{"compound": "YSe", "space_group": "Fm-3m, cubic", "system": "at the lattice parameters of YS", "method": "GGA-PBEsol", "compression modulus [GPa]": 146, "observed": "YSe (Fm-3m): bulk modulus 82 GPa (powder, high-pressure energy-dispersive XRD)"}
{"compound": "MnTa2W2Cr", "space_group": "C2/m, monoclinic", "method": "PET-OMat-S (machine-learned potential)", "compression modulus [GPa]": 233}
{"compound": "In2GaAl3P6", "space_group": "P3m1", "method": "GGA-PBE", "compression modulus [GPa]": 72}
{"compound": "AuS", "space_group": "Fm-3m, cubic", "method": "MACE-MPA-0 (machine-learned potential)", "compression modulus [GPa]": 109}
{"compound": "SrTi2SnO6", "space_group": "Fm-3m, cubic", "method": "GGA-PBEsol", "compression modulus [GPa]": 188}
{"compound": "LaLuNb2O8", "space_group": "C2", "method": "MACE-MPA-0+D3(BJ) (machine-learned potential)", "compression modulus [GPa]": 137}
{"compound": "CoPtAl2", "space_group": "P4/mmm, tetragonal", "method": "SevenNet-0 (machine-learned potential)", "compression modulus [GPa]": 169}
{"compound": "Na3RbF4", "space_group": "Pm-3m, cubic", "method": "PBE+D3", "compression modulus [GPa]": 35}